Computed values

rev-vdW-DF2 run on VSn2S6 [P-3m1], +1.5% [0001] uniaxial strain finished: volume per atom = 21.4 Å³ per atom
AM05 run on Ge2Sn3O10 [Cmmm] finished: electron effective mass m* = 0.17 m_0
DFT (PBE) run on AuLi3 [Fm-3m] finished: volume per atom = 15.8 Å³ per atom [experimental value: volume = 15.64 Å³/atom (diffraction)]
PET-OMat-S (machine-learned potential) run on RbCuAlN2 [P-4m2], (001)-plane biaxial strain: +1.5% finished: volume per atom = 17.4 Å³ per atom
HSE06@PBE run on HfP2S6 [Fdd2], +1% biaxial strain in the (001) plane finished: calculated E_g^dir = 3.475 eV
DFT (r2SCAN) run on CoNi [P63/mmc] finished: ΔE_f = 0.00 eV per atom
DFT (PBE) run on yttrium orthoniobate [P2/c], (010)-plane biaxial strain: -1.5% finished: volume per atom = 12.3 Å³ per atom [experimental value: unstrained YNbO4 (C2/c): volume = 12.36 Å³/atom (diffraction)]
DFT (PBE) run on wurtzite GaP [P63mc], -1.5% biaxial strain in the (0001) plane (remark: without LO-TO splitting) finished: highest optical phonon frequency at Γ = 360 cm^-1 [experimental value: unstrained GaP (zincblende, F-43m): highest zone-centre phonon = 365 cm⁻¹ (quoted experimental phonon frequency)]